First-principles data

crystal, space group, system, theory, remark, result, measured
Zn₂AgF₅, Cmcm, -, PBEsol, doubtful, average high-frequency dielectric constant 2.839; orientationally averaged refractive index in the long-wavelength limit 1.685, -
V₂CrB₆(10-10) surface, P6/mmm, 17.8 Å film, PBEsol+DMFT, -, largest screened d-shell local moment in the paramagnetic phase 0.766 Bohr magnetons; max. d-shell μ_inst 2.025 Bohr magnetons; QP mass enhancement 1.488, -
Hf₂NbCN₂(110) surface, I4mm, 11.2 Å film, HSE06, -, computed VBM–CBM gap 0.00 eV, -
monoclinic NaSbS₂(001) surface, C2/c, 11.3 Å film, HSEsol, -, computed min. direct gap 1.393 eV, "NaSbS2 (alloy, Fm-3m): smallest direct gap = 2.0 eV (film, optical absorption)"
Fe₂O₃, R-3c, "Be_{Fe}, 25% Be", PBEsol, -, DOS near E_F (about ±0.4 eV) 0.535 states/eV per atom; spin polarization near the Fermi level -73.78 %; net spin magnetization integrated over the cell 4 Bohr magnetons; largest on-site spin moment 1.381 Bohr magnetons, -
Al₂Se₃, -, "(110)-oriented slab, about 7 Å thick, with S for the outermost Se", PBEsol, -, average nearest-neighbor distance ⟨d_NN⟩ 2.248 Å; z_max − z_min of the atomic positions 5.968 Å; first-neighbor distance from a substitutional site to the film's host atoms 2.173 Å, -
Ti3InN, C2/m, -, r2SCAN+SOC, -, volume 15.0 Å³/atom, -
HfTiSb, P4/nmm, "In substituting for Sb, 1 in 8", PET-OMAD-S (machine-learned potential), -, energy of substitution 1.16 eV, -
Fe6Co3Ni3Pt2, Amm2, -, r²SCAN, -, volume 12.0 Å³/atom, -
Cd4ZnS4Te, Imm2, "(100) surface, 8.3 Å film", HSE06, -, electron affinity 3.82 eV, -
Ga₂Al₂AsSb₃, Cm, -, r²SCAN, -, DOS near E_F (about ±0.4 eV) 0.043 states/eV per atom, -
PtNiAl₃, P3m1, "neutral V_{Al} (site 6 of 9), 45-atom cell, from the pure elements", SCAN+rVV10, doubtful: it includes the strain energy of another functional's geometry, energy of formation 3.24 eV, -
Ti5Ru3, P4/mmm, -, PBEsol, -, bulk modulus K 192 GPa, -
B-V2O5, C2/c, "C substituting for O (site 1 of 3), 5% C", PBEsol+U, -, net spin magnetization integrated over the cell 2 Bohr magnetons; largest on-site spin moment 0.922 Bohr magnetons, -
YTiCu₆, Pmm2, -, r²SCAN, -, DOS near E_F (about ±0.4 eV) 0.552 states/eV per atom, -
Rb₂RuCl₅Br(100) surface, I4mm, 10.6 Å film, r²SCAN, -, average nearest-neighbor distance ⟨d_NN⟩ 2.596 Å; film thickness measured between the outermost atomic centers 10.36 Å; separation of the closest pair of atoms 2.312 Å, -